First-principles data

Task: estimate the r2SCAN meta-GGA result for monoclinic Li2Nb4O11 [C2/c, #15].
Answer: average volume per atom 12 Å³ per atom

Q: What does HSE06 hybrid DFT give for monoclinic Lu2MoO6 [C2/c, #15]?
A: The average volume per atom is 12 Å³ per atom.

In the lab, BaAu (Pnma) shows a volume of 32.83 Å³/atom (diffraction).
Q: What does r2SCAN meta-GGA give for orthorhombic BaAu [Pnma, #62]?
A: The average volume per atom is 33 Å³ per atom.

Experimentally, TeO2 (P212121) has a volume of 15.23 Å³/atom (diffraction).
Q: What does HSEsol give for orthorhombic tellurium dioxide [P212121, #19]?
A: The average volume per atom is 15 Å³ per atom.

Q: What does HSEsol give for triclinic Ba15AgSn8Te24 [P1, #1]?
A: The average volume per atom is 40 Å³ per atom.

Task: estimate the DFT (PBEsol) result for BaSrZrNbO6 [F-43m].
Answer: average volume per atom 14 Å³ per atom

Q: What does r2SCAN meta-GGA give for rhombohedral Ti12Ga8N3S [R32, #155] (non-spin-polarized)?
A: The average volume per atom is 14 Å³ per atom.

Task: estimate the r²SCAN+rVV10 result for monoclinic Ag2CdSnTe2Se2 [C2, #5].
Answer: average volume per atom 30 Å³ per atom